Calculated properties

rhombohedral GeAs₃S₆ (R3, rhombohedral) was studied in rev-vdW-DF2, where its calculated band gap equals 0.00 eV. Experiment gives GeAs3S6 (amorphous) an optical gap of 2.32 eV (film, as-deposited, normal-incidence evaporation, Tauc plot).
Within DFT (r2SCAN), cubic Hg₇In (Fm3̄m, cubic) is found to have a ratio of the second-greatest to the greatest of the three principal plasma energies of 1, a share of sunlight that a flat surface absorbs of 38 %, a transmittance of daylight through a film 10 nm thick of 12 %, a plasmonic quality −ε1/ε2 at 633 nm of 0.00, a reflectance at 633 nm of 55 % and a contrast of the reflectance between polarisations at 633 nm of 0 points.
Within rev-vdW-DF2, tetragonal LaNbSi (P4/nmm, tetragonal) is found to have a density of 6.36 g/cm³, an energy above competing phases of 32 meV/atom and a states at Fermi level of 0.69 per eV per atom.
Within hybrid DFT (HSE06), NaYSiO4 (Pnma) is found to have a calculated least direct gap of 6.25 eV and a calculated band gap with spin-orbit coupling of 6.08 eV.
tetragonal Gd₂OsAg (P4/mmm, tetragonal) was studied in DFT (r2SCAN), where its volume equals 22.4 Å³/atom.
tetragonal CaGeN₂ (I4̄2d, tetragonal) was studied in HSE06+D3, where its calculated band gap equals 4.26 eV.
Within Ziman's formula (on r2SCAN's electron-phonon coupling, with PBEsol's spin-orbit correction), hexagonal CuSb (P6₃/mmc, hexagonal) is found to have a rise of the phonon-limited resistivity with temperature at 300 K in r2SCAN, with any correction for spin-orbit coupling of 0.345 % per K.
Within Boltzmann equation in PET-MAD, on a structure that the potential relaxed and DFT didn't, cubic SnS₂ (stannic sulfide) (Fd3̄m, cubic) (temperature: 300) is found to have a mean lattice thermal conductivity at 300 K by the Boltzmann equation in a learned potential of 6.57 W/(m K), a lattice thermal conductivity in its best direction at 300 K by the Boltzmann equation in a learned potential of 6.57 W/(m K), a lattice thermal conductivity in its worst direction at 300 K by the Boltzmann equation in a learned potential of 6.57 W/(m K), a ratio of the best direction's lattice thermal conductivity to the worst's at 300 K by the Boltzmann equation in a learned potential of 1.00, a mean lattice thermal conductivity with one isotope of each element at 300 K by the Boltzmann equation in a learned potential of 6.71 W/(m K) and a mean width of the phonons, as a share of their frequency, at 300 K by the Boltzmann equation in a learned potential of 1.90 %. Experimentally, SnS2 (P-3m1) has a thermal conductivity of 3.45 W/(m K) (nanostructure, 16 nm, in the basal plane, 295 K, microfabricated thermoelectric measurement platform).